- FeI2F2 (space group No. 65): HSE06 maximum absolute site-projected moment within Fe spheres 3.69 μB, maximum absolute site-projected moment within I spheres 0.18 μB, maximum absolute site-projected moment within F spheres 0.14 μB
- Cs2NbBr5Cl (space group I4mm): HSE06 maximum absolute site-projected moment within Nb spheres 0.63 μB
- BaCo(SO4)2 (space group No. 2): HSE06 maximum absolute site-projected moment within Co spheres 2.64 μB
- Ag3P2O7 (space group Imma): HSE06 maximum absolute site-projected moment within Ag spheres 0.51 μB
- cubic Sr2NiWO6: HSE06 maximum absolute site-projected moment within Ni spheres 1.73 μB [experiment: Sr2NiWO6 (I4/m): ordered moment 1.9 μB (for Ni, give or take 0.2, at 1.5 K, by neutron diffraction, on a powder)]
- Y2CrTiO6 (space group No. 14): HSE06 maximum absolute site-projected moment within Cr spheres 2.42 μB, maximum absolute site-projected moment within Ti spheres 0.65 μB
- Cs3TiF8 (space group No. 63): HSE06 maximum absolute site-projected moment within F spheres 0.48 μB
- perovskite RbMnF3 (space group Pm-3m): HSE06 maximum absolute site-projected moment within Mn spheres 4.27 μB
- Na2CuF6 (space group P21/c): HSE06 maximum absolute site-projected moment within Cu spheres 0.55 μB, maximum absolute site-projected moment within F spheres 0.19 μB
- Y4MgCr3O12 (space group No. 2): HSE06 maximum absolute site-projected moment within Cr spheres 2.42 μB
- SnVF2 (space group C2/m): HSE06 maximum absolute site-projected moment within V spheres 2.27 μB
- Ni3Co2Se8 (space group No. 12): HSE06 maximum absolute site-projected moment within Ni spheres 1.23 μB, maximum absolute site-projected moment within Co spheres 0.28 μB, maximum absolute site-projected moment within Se spheres 0.15 μB
- RaV2F6 (space group No. 162): HSE06 maximum absolute site-projected moment within V spheres 2.29 μB
- BaVOF4 (space group No. 43): HSE06 maximum absolute site-projected moment within V spheres 0.72 μB, maximum absolute site-projected moment within O spheres 0.10 μB
- Ca2AgNi2V3O12 (space group No. 142): HSE06 maximum absolute site-projected moment within Ni spheres 1.72 μB
- NaNpO2(AsO4) (space group P-1): HSE06 maximum absolute site-projected moment within Np spheres 0.82 μB
- PdAuF6 (space group No. 2): HSE06 maximum absolute site-projected moment within Au spheres 0.59 μB
- BaMn(AsO4)2 (space group No. 12): HSE06 maximum absolute site-projected moment within Mn spheres 2.59 μB
- Ba3CrTa2O9 (space group No. 12): HSE06 maximum absolute site-projected moment within Cr spheres 3.11 μB
- NaCd2ZnF8 (space group No. 65): HSE06 maximum absolute site-projected moment within Zn spheres 0.26 μB, maximum absolute site-projected moment within F spheres 0.16 μB
- Cu2AsO4 (space group No. 141): HSE06 maximum absolute site-projected moment within Cu spheres 0.40 μB
- Cs2Li2RhO4 (space group Immm): HSE06 maximum absolute site-projected moment within Rh spheres 0.52 μB, maximum absolute site-projected moment within O spheres 0.17 μB
- K2AgMgF6 (space group No. 123): HSE06 maximum absolute site-projected moment within Ag spheres 0.55 μB
- CaCo2Cl6 (space group No. 12): HSE06 maximum absolute site-projected moment within Co spheres 2.60 μB
- Ca2FeO4 (space group No. 142): HSE06 maximum absolute site-projected moment within Fe spheres 3.45 μB
- Sc2N (space group No. 166): HSE06 maximum absolute site-projected moment within Sc spheres 0.23 μB
- Ca3Cu2Ni(PO4)4 (space group No. 4): HSE06 maximum absolute site-projected moment within Ni spheres 1.72 μB, maximum absolute site-projected moment within Cu spheres 0.78 μB
- NaTlMnBr4 (space group P21/m): HSE06 maximum absolute site-projected moment within Mn spheres 4.39 μB
- Cd2CoO4 (space group No. 14): HSE06 maximum absolute site-projected moment within Co spheres 1.09 μB
- NiCoSb2S2 (space group No. 4): HSE06 maximum absolute site-projected moment within Co spheres 0.91 μB, maximum absolute site-projected moment within Ni spheres 0.83 μB, maximum absolute site-projected moment within Sb spheres 0.13 μB
- BaCaCoF6 (space group No. 163): HSE06 maximum absolute site-projected moment within Co spheres 2.67 μB
- Sr2LaMn2O7 (space group No. 107): HSE06 maximum absolute site-projected moment within Mn spheres 3.11 μB [experiment: Sr2LaMn2O7 (bilayer Ruddlesden-Popper, tetragonal, type-A AFM, I4/mmm): ordered moment 2.63 μB (for Mn, 20 K, single crystal neutron diffraction)]